Computed values

CsLaSe2 [R-3m]; HSE; calculated direct gap E$_{g}$,dir 3.305 eV
Fr$_{2}$BaCl$_{4}$ [#139]; r²SCAN; calculated direct gap E$_{g}$,dir 5.008 eV
CuBC$_{4}$N$_{4}$ [#215], (001) plane strained biaxially by -1.6%; evGW@r2SCAN; calculated direct gap E$_{g}$,dir 6.456 eV
MgZn3O4 [Cmmm], -1.6% uniaxial strain along [100]; WC; calculated direct gap E$_{g}$,dir 1.433 eV; vs measured: MgZn3O4 (alloy, P63mc): band gap = 3.83 eV (film, optical absorption)
Hg$_{4}$Mg$_{3}$Se$_{2}$Te$_{5}$ [#160]; HSE; calculated direct gap E$_{g}$,dir 0.304 eV
GaAl$_{3}$N$_{4}$ [#215], under biaxial strain of +1.5% in the (001) plane, other dimensions fixed; GW (G₀W₀@r2SCAN); calculated direct gap E$_{g}$,dir 4.886 eV; vs measured: Al0.75Ga0.25N (alloy, wurtzite, P63mc): band gap = 5.25 eV (film, 300 K, deep-UV photoluminescence)
ScNiAs [#216]; GGA-PBEsol; calculated direct gap E$_{g}$,dir 1.279 eV
In$_{4}$NP$_{3}$ [#115]; evGW@r2SCAN; calculated direct gap E$_{g}$,dir 0.396 eV
YHfNO$_{2}$ [#24]; HSE; calculated direct gap E$_{g}$,dir 4.249 eV
Sc$_{2}$InAlN$_{4}$ [#156]; HSE; calculated direct gap E$_{g}$,dir 2.893 eV
LiBaP [P63/mmc]; SOGGA11-X; calculated direct gap E$_{g}$,dir 3.234 eV
MgCdGe$_{2}$As$_{4}$ [#82], uniaxial strain ε = +1% along [100]; HSE; calculated direct gap E$_{g}$,dir 0.992 eV; strain-induced change in total energy 0.471 meV per atom; applied uniaxial stress (σ > 0 for tension) 0.610 GPa
CsAuBr6 [R-3]; TASK; calculated direct gap E$_{g}$,dir 0.997 eV
Ruddlesden-Popper Ba$_{2}$ZrO$_{4}$; EV93; calculated direct gap E$_{g}$,dir 3.467 eV
FrRbK$_{2}$OBr$_{2}$ [#107]; LDA; calculated direct gap E$_{g}$,dir 0.815 eV
CaB$_{2}$O$_{4}$ [#66]; r²SCAN; calculated direct gap E$_{g}$,dir 6.107 eV